Calculated properties

fcc platinum by r2SCAN+rVV10 -> elastic constant C44 65.08 GPa, Poisson's ratio (Hill average) 0.406, longitudinal speed of sound in a polycrystal 4.106 km/s, transverse speed of sound in a polycrystal 1.631 km/s, elastic Debye temperature 222.0 K; vs experimental value: C44 = 77 GPa (extrapolated to 0 K), Poisson's ratio = 0.39 (fcc, 293 K), longitudinal speed of sound = 3900 m/s (298 K), transverse speed of sound = 1730 m/s (293 K), Debye temperature = 229 K
monoclinic Ge2S2Sc2Te3 (space group Cm, monoclinic), at 3 GPa by r2SCAN -> hole mass (harmonic mean over directions) 0.326 m_e
hexagonal InSc2 (space group P6_3/mmc, hexagonal), +1% isotropic strain within the (11-20) plane by PBE -> density of states within about 0.2 eV of the Fermi level 1.370 states/eV per atom, energy relative to the unstrained cell 1.907 meV/atom, mean in-plane stress, positive in tension 1.137 GPa
tetragonal FeMnNi3Pd3 (space group P-4m2, tetragonal), (001) in-plane biaxial strain of +2%, no out-of-plane cell relaxation by PET-OMat-S (machine-learned potential) -> energy relative to the unstrained cell 11.00 meV/atom, mean in-plane stress, positive in tension 6.436 GPa
cubic rubidium zinc fluoride, -1% isotropic strain within the (110) plane by PBE+D3 -> mean electron mass 0.46 m_e
monoclinic zirconia, +1.2% uniaxial deformation along [100] by SevenNet-l3i5 (machine-learned potential) -> volume 12.3 Å³/atom; vs experimental value: unstrained ZrO2 (P21/c): volume = 11.88 Å³/atom (diffraction)
orthorhombic B2CoCr (space group Amm2, orthorhombic) by PET-OMat-S (machine-learned potential) -> energy of formation -0.37 eV/atom
monoclinic BrMnS2Sb (space group C2/m, monoclinic), spins antiparallel between neighbouring (001) planes by r2SCAN -> largest spin moment on one atom 4.396 μB
trigonal CaSb2Sn2 (space group P-3m1, trigonal) by PET-OMAD-S (machine-learned potential) -> elastic constant C11 48.20 GPa, elastic constant C12 55.62 GPa, elastic constant C13 26.19 GPa, elastic constant C33 58.44 GPa, elastic constant C44 13.23 GPa
Mo2S3 (space group P21/m) by PBE -> density of states within about 0.2 eV of the Fermi level 0.444 states/eV per atom
tetragonal AuGaTe2 (space group P4/nmm, tetragonal) by PBEsol -> calculated band gap 0.00 eV
Pb3MgSe4 (space group R-3m) by PBE -> density 7.202 g/cm³, mean distance to the nearest neighbour 2.992 Å, lattice constant a 4.264 Å, lattice constant c 42.25 Å, mean distance from the Mg site to its 6 nearest neighbours 2.851 Å